Simulation summary

Compound  Space group  Case  Theory  Remark  Result  measured
ZnAsO2Cl  P4mm, tetragonal  -  r2SCAN+D4  -  E_form -1.25 eV per atom  -
P in Si(001) at −1% strain under Br at Δμ = 0 eV  -  -  VASP (PBE)  -  chemical potential Δμ at clearing -0.918 eV; avg. surface stress -0.0563 N/m; separation from the nearest phase boundary 0.88 eV  -
Ac  Fm-3m  -  r²SCAN  -  theoretical energy gap 0.00 eV  -
CsZr3TiN5  R3m, rhombohedral  -  r2SCAN+rVV10  -  magnetic moment per atom 0.00 μ_B/atom  -
K3LuSi2O7  P63/mmc, hexagonal  -  r²SCAN  -  volume per atom 15.3 A^3/atom  volume = 15.09 Å³/atom (diffraction)
CuTaO3  R-3c  -  r2SCAN+rVV10  -  magnetic moment per atom 0.00 μ_B/atom  -
Gd2Pt  Pnma, orthorhombic  -  r²SCAN  -  theoretical energy gap 0.00 eV  -
(0 1 1) LiIrB surface  Fddd, orthorhombic  -  GGA-PBE  -  γ_surf 1.56 J/m²  -
Ru: the Ru(0001) surface with 1 O and 2 H added, structure dfec28  -  -  Ours   (PBEsol)  -  energy change from the start -1.32 eV  -
RbOH  Pnma  -  r²SCAN  -  volume per atom 17.3 A^3/atom  -
alpha-rhodium(III) oxide  -  -  r²SCAN  -  theoretical energy gap 0.98 eV  band gap = 1.4 eV (I)
AcAsO4  P21/c, monoclinic  neutral vacant oxygen site, O-rich conditions  r²SCAN  -  ΔE_f 2.75 eV  -
CeNiGa2  Cmcm, orthorhombic  -  r²SCAN  the magnetic order is undecided  magnetic moment per atom 0.26 μ_B/atom  -
4H-SiC crystal grown in hydrogen (10^−1 bar, 1300 °C, anion share 1) with Al incorporated at 10^18.25 cm⁻³ and then heat-treated at 1200 °C  -  -  VASP (PBEsol)  hydrogen from H2 or its compound with the anion, whichever gives it the lower chemical potential  log10 p (cm^-3) 17.64; chemical-potential supersaturation -0.796 eV  -
(11-20) 1T'''-molybdenum disulphide surface  P31m, trigonal  -  r2SCAN+rVV10  -  γ_surf 0.66 J/m²  -
B2 nickel beryllide  -  -  GGA-PBE  -  volume per atom 8.9 A^3/atom  -
Pt3ThS4  Pm-3n, cubic  -  r2SCAN+rVV10  -  E_form -1.04 eV per atom  -
(0 1 0) Tl2MgS2 surface  Ibam, orthorhombic  -  r2SCAN+rVV10  -  valence band maximum below the vacuum level 4.91 eV  -
TiN: the TiN(001) surface with 1 O and 2 H added, and 1 Ti removed, structure 6e8d9a  -  -  Ours   (PBEsol)  -  energy change from the start -1.43 eV  -
lithium-doped ZnTe with a dopant concentration of 10^17 cm⁻³, grown at 800 °C and anion share 0.4  -  -  VASP (PBEsol with hybrid band edges)  -  log10 p (cm^-3) 16.89; decimal logarithm of the compensation charge density in cm⁻³ 16.16; log₁₀ solid solubility (cm⁻³) 20.68; chemical-potential supersaturation -0.709 eV  -
PtIrBrCl7  C222, orthorhombic  -  HSE  -  theoretical energy gap 2.25 eV  -
sodium hydride  P63/mmc, hexagonal  -  r²SCAN  -  volume per atom 13.9 A^3/atom  NaH (Fm-3m): volume = 14.53 Å³/atom (diffraction)
Ag2ZrF6  Pmn21, orthorhombic  -  r²SCAN  -  density ρ 5.37 g cm⁻³; energy above the convex hull of competing phases 24 meV atom⁻¹; energy of cohesion 4.63 eV per atom  -
(1 1 0) Yb2OsIr surface  Fm-3m, cubic  -  r2SCAN+rVV10  -  work function φ 3.77 eV  -